Simulation summary

Calculations on CaMgO2 (space group P-4m2) with HSE yield a static dielectric constant of 6.4. With r²SCAN+U, with HSE06's ε∞, we obtain for RbGdW2O8 (space group C2/c) a static dielectric constant of 12.8. In the lab, CaMoO4 (scheelite, tetragonal, I41/a) shows a static permittivity of 10.79 (ceramic, microwave dielectric measurement). With HSE, we obtain for CaMoO4 (space group C2/m) a static dielectric constant of 6.8. Experimentally, Sr2YNbO6 (P21/c) has a static permittivity of 32 (ceramic, microwave frequency). With r²SCAN, we obtain for Sr2YNbO6 (space group P21/c) a static dielectric constant of 30.7. With r²SCAN+U, with HSE06's ε∞, we obtain for Mn3WO6 (space group R-3) a static dielectric constant of 29.5. Calculations on BaGe2 (space group Pnma) with r²SCAN yield a static dielectric constant of 18.7. Calculations on Zn2TaN3 (space group Cmc21) with r²SCAN+rVV10 yield a static dielectric constant of 11.9. Calculations on Na4SnSe4 (space group P-421c) with r²SCAN+rVV10 yield a static dielectric constant of 8.2. Calculations on YMoO3 (space group Pnma) with r²SCAN+U, with HSE06's ε∞ yield a static dielectric constant of 18.8. Calculations on X2-Sc2SiO5 (space group C2/c) with r²SCANh yield a static dielectric constant of 12.7. Calculations on Bi3In5S12 (space group P-1) with HSE yield a static dielectric constant of 51.8. With r²SCAN+rVV10, we obtain for PbNd2Si2Se8 (space group C2/c) a static dielectric constant of 16.2.